DFT results

1. GdNi4In (#216): PBEsol+SOC net magnetization 1.2 μB/atom; vs experiment: saturation moment per atom 1.15 μB (powder, 2 K, SQUID magnetometry)